Within PBE, CuH2Li in #194 is found to have an energy per atom referenced to the P4/mmm structure of 72.73 meV per atom.
cubic AlP was studied in PBEsol+D3(BJ), where its volume per atom equals 20 Å³/atom.
NbWAl6 in P4/mmm (at 4 GPa) was studied in PBEsol, where its DOS within ~0.2 eV of E_F equals 0.439 states/eV per atom.
When SZn (R3m) is measured, the volume is 19.85 Å³/atom (15-layer polytype, diffraction). 15R-SZn in #160 was studied in PBEsol, where its volume per atom equals 19 Å³/atom.
Within PBE+U, Cr4Cu3LaO12 in #71 is found to have an enthalpy of formation of -2.0 eV/atom.
Within HSE06@PBE, β-O8P2Pb3 in #166 is found to have a computed smallest direct gap of 4.795 eV.
AlAs5Ga7P3 in #8 (+0.8% equibiaxial strain in (001)) was studied in PET-OMAD-S+D3(BJ) (machine-learned potential), where its strain energy per atom equals 1.130 meV per atom and its ⟨σ_∥⟩ (tension positive) equals 1.040 GPa.
Si4TaTi3 in #47 (under an applied pressure of 3 GPa) was studied in r2SCAN, where its longest center-to-vertex distance in the Ta coordination polyhedron equals 2.871 Å and its volume change equals -2.039 %.
Within r2SCAN, NbW in Pm-3m is found to have a DOS within ~0.2 eV of E_F of 0.557 states/eV per atom.
LuNbSe6 in #6 (under an applied pressure of 1 GPa) was studied in PBEsol, where its DOS within ~0.2 eV of E_F equals 0.247 states/eV per atom.
Within revPBE, cubic AsGa (-1.5% equibiaxial strain in (001)) is found to have a strain energy per atom of 3.629 meV per atom and a ⟨σ_∥⟩ (tension positive) of -1.619 GPa.
MgS5Zn4 in #160 (-1.5% equibiaxial strain in (0001)) was studied in PBE+D3, where its effective mass of electrons equals 0.19 mₑ.